Computed values

With rMS-RPBEl, we obtain for As incorporated on the Ga sublattice in GaNb2C MAX phase (1/8 substitution) a DOS within ~0.4 eV of EF of 0.424 states/eV per atom.
Calculations on a two-dimensional crystal of Bi2SSe2 with DFT-PBEsol (remark: doubtful) yield an ionisation energy of 6.34 eV.
With MACE-MPA-0 (machine-learned potential), we obtain for La2Sb [P4/nmm] a formation enthalpy of -0.89 eV atom⁻¹. In the lab, La2Sb (I4/mmm) shows a formation enthalpy of -293.8 kJ/mol (300 K, direct-reaction isoperibol calorimetry).
With DFT-PBEsol, we obtain for the (100) face of Ir8Fe3 [C2/m] (8.1-Å-thick slab) an average nearest-neighbour interatomic distance of 2.558 Å, a vertical distance between the film's topmost and bottommost nuclei of 7.405 Å and a shortest nearest-neighbor distance of 2.525 Å.
Calculations on Zn incorporated on the Ga sublattice (14-fold site) in Ga3NiRh2 [P4/mmm] (1/12 substitution) with DFT-r2SCAN yield a lattice constant a of 3.003 Å, a lattice constant c of 8.637 Å, a mean distance between the dopant and its 14 nearest neighbours of 2.730 Å and a per-atom volume change ΔV/V0 of -0.240 %.
With r²SCAN+rVV10, we obtain for Nb5VW4 [P4/mmm] a DOS within ~0.2 eV of EF of 0.854 states/eV per atom.
With DFT-r2SCAN, we obtain for neutral interstitial Al in AlIn2P3 [C222] (24-atom host supercell, chemical potentials taken from the elemental phases) a ΔEf of 4.06 eV.
With DFT-r2SCAN, we obtain for Bi substituting for Te (site 2 of 2) in Cd4STe3 [Pmm2] (1 in 12) (remark: doubtful) an energy of substitution of 2.14 eV.
Calculations on AgCuCs4As2 [C2/m] with DFT-r2SCAN yield a volume of 36.1 Å³/atom.
With DFT-PBEsol, we obtain for InAu2 [I4/mcm] a frequency of the lowest Γ-point optical mode (negative values denote imaginary frequencies) of 32.60 cm^-1.
With DFT-HSE06, we obtain for ZnMoO4 [P2/c] a theoretical largest energy gap near the Fermi level of 3.559 eV and a theoretical HOMO-LUMO gap of 3.559 eV. When it is measured, the band gap is 3.17 eV (powder, diffuse reflectance).
With DFT-HSE06, we obtain for the (100) face of Hf5N4 [I4/m] (3.5-Å-thick slab) a DOS within ~0.2 eV of EF of 0.398 states/eV per atom.
Calculations on SrV2O6 [C2/m] with AK13 yield a mean clamped-ion dielectric constant of 4.603 and a zero-frequency electronic refractive index (directional average) of 2.146.
Calculations on the (11-20) face of GaZnAu4Sc2 [R-3m] (11.5-Å-thick slab) with DFT-HSE06 yield a DOS within ~0.2 eV of EF of 0.409 states/eV per atom.
Calculations on VSn2TaTe5Se3 [Pm] with vdW-DF-cx (remark: doubtful: it includes the strain energy of another functional's geometry) yield a ΔH_mix relative to VSn2TaSe8 (P2/m) and VSn2TaTe8 (P2/m) of 8.043 meV/atom.
Calculations on Hg incorporated on the Ga sublattice (next to 3 As and 1 Se) in Ga5As3Se3 [Pmm2] (1/30 substitution) with PBEsol+D3 (remark: doubtful: it includes the strain energy of another functional's geometry) yield an energy of substitution of 1.25 eV.
Calculations on Ag incorporated on the Hf sublattice in delta-HfN (1/27 substitution) with DFT-r2SCAN (remark: doubtful) yield an energy of substitution of 4.38 eV.
Calculations on the (11-20) face of PdMg3 [P63/mmc] (9.2-Å-thick slab) with DFT-r2SCAN yield an E_surf of 0.94 J/m2.
With DFT-r2SCAN, we obtain for the (0001) surface of CoNi2 [P-3m1] (6.0 Å film) a magnetic moment per atom of 1.09 μ_B/atom.
Calculations on the (0001) surface of Pt7Pd2 [P-31m] (13.5 Å film) with DFT-r2SCAN yield an E_surf of 1.59 J/m2.
With vdW-DF-cx, we obtain for Cl incorporated on the O sublattice (next to 1 Ge and 1 Si) in GeSiN2O [Pc] (1/8 substitution) (remark: doubtful: it includes the strain energy of another functional's geometry) an energy of substitution of 3.81 eV.
Calculations on In2AuSc3 [P4/mmm] with DFT-PBEsol yield a formation enthalpy of -0.61 eV atom⁻¹.
Calculations on GaRuMg [I4mm] with PET-MAD-S 1.6 (machine-learned potential) yield an elastic stiffness c44 of 74.01 GPa, a Hill-averaged Poisson ratio of 0.187, a longitudinal acoustic velocity (polycrystalline average) of 4.884 km s⁻¹, a transverse elastic wave velocity in the polycrystal of 3.031 km s⁻¹ and a Debye temperature from elastic constants of 400.9 K.
With DFT-HSE06, we obtain for the (010) surface of Nb2CoSi2 [C2/m] (5.5 Å film) an electron work function of 4.54 eV.
With DFT-PBEsol, we obtain for NiZnAl4 [I41/amd] a volume of 15.9 Å³/atom.
Calculations on the neutral Ga vacancy (site 1 of 7) in Ga13Mg3 [Amm2] (32-atom supercell) with DFT-r2SCAN yield an average nearest-neighbor outward relaxation at the defect site of -0.128 Å and a largest displacement of a host atom of 0.432 Å.
Calculations on the (100) face of Tl3Cs2Cl5 [C2/m] (6.7-Å-thick slab) with DFT-HSE06 yield a theoretical electronic band gap of 4.18 eV.
Calculations on the (11-20) surface of YIr2O6 [P-31m] (10.4 Å film) with DFT (LDA) (remark: not the ground state) yield a DOS within ~0.2 eV of EF of 0.468 states/eV per atom.
With DFT-HSE06, we obtain for AlIn2As2Sb [Cm] a lattice constant a of 14.31 Å, a cell length b of 4.312 Å, a lattice constant c of 6.101 Å, a mass density of 5.137 g/cm^3, an average nearest-neighbour interatomic distance of 2.566 Å and a conventional unit cell angle β of 114.9 °.
With DFT-PBEsol, we obtain for the (001) face of MoTi3C3 [Cmcm] (4.3-Å-thick slab) a theoretical electronic band gap of 0.00 eV.
With PET-OMat-S (machine-learned potential), we obtain for PbSnGa2Mg8 [I4/mmm] a formation enthalpy of -0.09 eV atom⁻¹.
With vdW-DF3-opt1, we obtain for the (11-20) face of VNbLi2Se4 [P-6m2] (6.8-Å-thick slab) (remark: doubtful: it includes the strain energy of another functional's geometry) an E_surf of 1.24 J/m2.